crystal, symmetry, case, functional, volume [A^3/atom], experimental value
PbGaTaO6, "P312, No. 149", -, r2SCAN+rVV10, 11.7, -
BaPt4Ge12, "Im-3, No. 204", -, r²SCAN, 19.5, -
K2Ca2CuO2(CO3)2, "Fmmm, No. 69", -, r²SCAN, 13.2, -
Ba2HgO2I2, "C2/m, No. 12", -, r2SCAN+rVV10, 28.7, -
Ba2CoGeO6, "P21, No. 4", -, r2SCAN+U, 17.0, -
LuVO3 perovskite, -, -, PBE, 11.1, -
Sr2BN2Br, "R-3m, No. 166", -, HSE06, 21.8, -
CsLi2SbS4, I-42m, -, r2SCAN+rVV10, 26.3, -
Tl2TiF6, "Fm-3m, No. 225", -, r2SCAN+rVV10, 16.8, -
VNiP, "P-62m, No. 189", no spin, r²SCAN, 11.5, -
Cs3CoCl5, "I4/mcm, No. 140", -, PBE, 36.4, volume = 32.97 Å³/atom (diffraction)
Cs2NiCoO4, "Cmc21, No. 36", -, r2SCAN+U, 19.1, -
LuMn2O5, "Pbam, No. 55", -, r2SCAN+U, 10.7, volume = 10.65 Å³/atom (diffraction)
CaRu2Os2B4, "P-4m2, No. 115", -, PBE, 11.8, -
LuFeGa5, P4/mmm, -, r²SCAN, 16.8, -
SrSnN2, "R-3m, No. 166", -, r²SCAN, 14.5, -
Sr3SnRuO7, I4mm, -, r²SCAN, 13.7, -
BaMn2Cu2As3, "P-4m2, No. 115", -, r²SCAN, 20.2, -
MnCo4Al, Cmmm, -, r²SCAN, 11.6, -
Li3TaS4, "P63mc, No. 186", -, r²SCAN, 22.3, -
RbCuHfTe3, "Cmcm, No. 63", -, r²SCAN, 30.9, -
Ni2BeZn, "Fm-3m, No. 225", -, r²SCAN, 10.3, -
TaNI2, Imm2, -, r2SCAN+rVV10, 27.7, -
half-Heusler LuNiBi, F-43m, -, r²SCAN, 21.4, -
NaMoReO6, "F-43m, No. 216", -, PBE, 12.6, -
ThFe2Co3, "P6/mmm, No. 191", -, r²SCAN, 14.7, -
La2Ni7, P63/mmc, -, r²SCAN, 14.7, volume = 15.21 Å³/atom (diffraction)
Rb2AgBi, "Cmcm, No. 63", -, r2SCAN+rVV10, 38.6, -
GdNbN2S, "Cmcm, No. 63", -, PBE, 15.5, -
Rb2ScSbS4, "R-3m, No. 166", -, r2SCAN+rVV10, 25.5, -
Tl2HgO2, "Pbam, No. 55", -, rev-vdW-DF2, 27.1, -
CsPtHg3, Pm-3m, -, r2SCAN+rVV10, 30.2, -